Computed values

Formula, Space group, Case, Theory, Remark, Result, measured
MnP-type iridium monosilicide(010) slab, "Pnma, no. 62", 8.1-Å-thick slab, r2SCAN+SOC, -, vacuum work function 5.03 eV, IrSi (Pnma): work function = 5.08 eV (photoemission in UHV)
cerium dicarbide, -, "thin film exposing the (110) face, approximately 10 Å thick, with Sr on the outermost Ce sites", r2SCAN, doubtful, vacuum work function 2.10 eV, -
Al₂BiLaO₆, "Imm2, no. 44", "Ti_Bi center, 1 out of 4", PET-OMat-S (machine-learned potential), -, energy of substitution -2.85 eV, -
AgPd₂Zr(110) slab, "P4/mmm, no. 123", 4.8-Å-thick slab, PBEsol, doubtful, vacuum work function 4.30 eV, -
HfCoAl2, Cmcm, "(001) surface, 6.6 Å film", HISS, -, electronic density of states near the Fermi level (within about 0.2 eV) 0.454 states/eV per atom, -
AgAlSe₄Sn, "Imma, no. 74", "neutral v_Sn center, calculated in a cell of 28 atoms", r2SCAN, -, average outward movement of the atoms coordinating the defect site -0.039 Å; largest displacement magnitude among host-lattice atoms 0.234 Å, -
HfNiY(101) slab, "P4/nmm, no. 129", 14.6-Å-thick slab, r2SCAN+rVV10, -, theoretical band-gap energy 0.00 eV, -
PbSe₂Sr, "P4/mmm, no. 123", "In_Pb center, 1 out of 8", HSE06, doubtful, total spin moment ms of the cell 0.500 μB; maximum local spin moment 0.141 μB, -
Ca₃MgSrZn₃, "Fmmm, no. 69", -, PBEsol, -, volume per atom 26.1 Å³ per atom, -
AlAuCa, "P4/nmm, no. 129", -, PET-OMAD-S (machine-learned potential), -, Hill-averaged shear modulus GH 26.65 GPa; VRH Young's modulus 70.04 GPa; C11 98.81 GPa; C12 33.73 GPa; C13 53.37 GPa; C33 86.40 GPa, -
C₃TiZr₂, "I4/mmm, no. 139", -, SCAN+rVV10, -, electronic density of states near the Fermi level (within about 0.4 eV) 0.138 states/eV per atom, -
Ir₃V₂Zn, "P4/mmm, no. 123", "neutral Va_V center, relative to the pure elements, supercell of 24 atoms", SOGGA, doubtful: it includes the strain energy of another functional's geometry, defect formation energy 3.03 eV, -
AlAs₅Ga₃In₂P, "R3, no. 146", -, PET-OMat-S (machine-learned potential), -, ΔEf -0.30 eV/atom, -
Bi3Se4, R-3m, -, r2SCAN+D3(BJ), -, lattice parameter a 4.321 Å; lattice parameter c 37.77 Å, "a = 4.23, c = 40.5 Å (rhombohedral, related to tetradymite, hexagonal axes, electron diffraction)"
CoMgO₃(0001) slab, "R3̄, no. 148", 18.0-Å-thick slab, HSE06, -, ionization potential (IP) 9.02 eV, -
As₂PSb₃Sc₆, "C2/m, no. 12", -, HSEsol+SOC, -, theoretical band-gap energy 0.00 eV, -
BeGeTe₄Tl₂(001) slab, "I4̄2m, no. 121", 16.4-Å-thick slab, HSEsol, -, electron affinity (EA) 4.41 eV, -
Al₄MoTi, "I4̄m2, no. 119", "Mn_Mo center, 1 out of 4", r2SCAN, -, electronic density of states near the Fermi level (within about 0.4 eV) 0.525 states/eV per atom; spin polarization near EF -2.81 %; total spin moment ms of the cell 3.225 μB; maximum local spin moment 3.359 μB, -
CoNb₃S₆, "P6₃22, no. 182", "Cu_Co center, 1 out of 4", PBEsol, -, electronic density of states near the Fermi level (within about 0.4 eV) 0.487 states/eV per atom, -
Al₄InN₈Sc₃, "Pm, no. 6", "neutral v_Al center (site 3 of 4), calculated in a cell of 48 atoms", PBEsol, -, theoretical widest band gap in the vicinity of the Fermi level 1.925 eV; theoretical E_LUMO − E_HOMO 0.166 eV, -
Co₃FeSc₄, -, "thin film exposing the (100) face, t_film ≈ 9 Å, surface ∥ parent {110}_cubic, outermost Co → Ir", r2SCAN, -, net spin moment 0.29 Bohr magnetons per atom, -
rutile tin dioxide, -, "Zr_Sn center, 1 out of 16", HSE06, -, energy of substitution -5.36 eV, -
ZrTa7C4, P3m1, -, r2SCAN, -, transverse elastic wave velocity in the polycrystal 3.208 km s⁻¹; θD from the mean sound velocity 439.1 K, -
Nb3Cr, Fm-3m, "neutral Nb-on-Cr antisite, 32-atom cell", HSE06, -, electronic density of states near the Fermi level (within about 0.4 eV) 0.961 states/eV per atom, -